First-principles data

Crystal	Symmetry	Case	lab value	Theory	Remark	Result
A15 trimolybdenum silicide	Pm-3n	(210) facet	-	PBEsol	-	work function Φ 4.5 eV
rhombohedral B3Ba3O9Sc	R-3	-	-	r2SCAN	-	shear modulus μ 43 GPa; Young modulus 110 GPa
trigonal C3Ta2Zr	P-3m1	-	-	r2SCAN, quasi-harmonic to first order	-	mean linear thermal expansion coefficient at room temperature from r2SCAN 5.8 10⁻⁶/K; mean αL (r²SCAN, 300–1000 K) 6.9 10⁻⁶/K; mode-averaged Grüneisen parameter at room temperature calculated with the r²SCAN functional 1.95; αV BT (300 K, r²SCAN) 5.14 MPa/K
tetragonal BeO2Zn	I-42d	-	-	HSE06	-	calculated direct band gap 4.63 eV
orthorhombic FeKNa2O3	Pnma	-	-	r2SCAN+U	-	maximum on-site magnetic moment 3.65 μB; saturation magnetisation μ_0M_s 0.00 T; FM stabilisation energy against the most favourable competing order -164 meV per magnetic atom
Ta6Nb	R-3	(21-31) surface	-	r2SCAN	-	specific surface energy 2.5 J/m²
γ-Ge3N4	Fd-3m	-	-	HSE06	-	calculated Eg 3.4 eV
K3GdI6	C2	-	-	r2SCAN+rVV10	the magnetic order is undecided	magnetic moment 0.7 Bohr magnetons per atom
orthorhombic In3Te	Imma	-	-	RPBE	on (110)	EDL capacitance calculated with the RPBE functional 14.6 μF/cm²; E_pzc from RPBE -1.04 V
rhombohedral Ag8InLa7O16	R-3m	-	-	B3LYP	-	magnetic moment 0.0 Bohr magnetons per atom
AlSiS	R-3m	-	-	HSE06	-	ΔHf -0.7 eV atom⁻¹
monoclinic GaInTe3	Cc	-	-	r2SCAN+rVV10	-	minimum swap energy ΔE_swap over pairs of unlike atoms 0.01 eV
MnGe	P4/mmm	-	-	r2SCAN	-	minimum swap energy ΔE_swap over pairs of unlike atoms 0.83 eV
hexagonal F3TlZn	P63/mmc	-	-	r2SCAN+U, scaled to measurement	-	r²SCAN+U emission energy Eem of Mn²⁺ 2.16 eV
K5ScO4	Pmmn	-	-	r2SCAN	-	calculated direct band gap 2.67 eV
orthorhombic CaCu2Si	Pnma	(101) facet	-	r2SCAN	-	r2SCAN-calculated energy of nondissociative adsorption of H2O -1.06 eV
LaAl2Ge2	P-3m1	-	band gap 0 eV (a metal, no gap)	r2SCAN	-	calculated Eg 0.0 eV
FeSc17Ir6O36	P1	-	-	r2SCAN	-	volume 12 Å³/atom
MgZnSnO4	Imma	-	-	r2SCAN+rVV10	-	ΔHf -2.2 eV atom⁻¹
Pd5Si	C2/m	ion: H, by: interstitial, directions: 1	-	r2SCAN (on a learned potential's structures, which DFT didn't relax again where its forces were small, with any size correction from that potential's own relaxations)	-	Em (H_i, lowest-barrier path) 0.08 eV
monoclinic LaO4Y	Cm	-	-	HSE06	-	n-type Fermi surface complexity factor Nv*K* from HSE06 1.5; HSE06 electron effective mass along the lightest direction 0.77 m₀; largest principal electron effective mass (HSE06) 2.07 m₀; HSE06 minimum direct CB1–CB2 splitting near the CBM 0.89 eV; assured n-type complexity factor calculated with the HSE06 hybrid functional 1.5; assured electron density-of-states effective mass (HSE06) 1.33 m₀
cubic Pd3S4	Fd-3m	(111) facet	-	r2SCAN	-	work function Φ 5.1 eV
tetragonal Ga4Sb2SeSn	I-42m	(102) facet, atoms: as cut, against: Si	-	r2SCAN+rVV10	-	ionisation energy I at the semilocal level 4.81 eV; electron affinity χ from a semilocal functional 4.47 eV
AgGaP2Se6	Pbca	-	-	r2SCAN+rVV10	-	ΔHf -0.3 eV atom⁻¹
C49 TiSi2	Cmcm	-	band gap 0 eV (C49, metallic, no gap)	r2SCAN	-	calculated Eg 0.0 eV
orthorhombic Si4Sr3	Immm	(112) facet	-	r2SCAN	-	work function Φ 3.0 eV
tetragonal Ag5F8La	I-4m2	(310) facet	-	r2SCAN	perhaps lowered by a distortion	specific surface energy 0.4 J/m²
LiCuIn4	I4/mcm	-	-	r2SCAN	-	shear modulus μ 10 GPa; Young modulus 28 GPa
monoclinic Cu2MgS3SeSi	Cm	-	-	r2SCAN+rVV10	-	B0 80 GPa
Sm3WO6(BO3)	P63	-	-	r2SCAN	-	ΔHf -3.3 eV atom⁻¹
RbEuAsSe3	P21/c	(011) surface	-	r2SCAN+rVV10	-	specific surface energy 0.4 J/m²
monoclinic La4Te7Y	Cm	-	-	r2SCAN+rVV10	-	ΔHf -1.8 eV atom⁻¹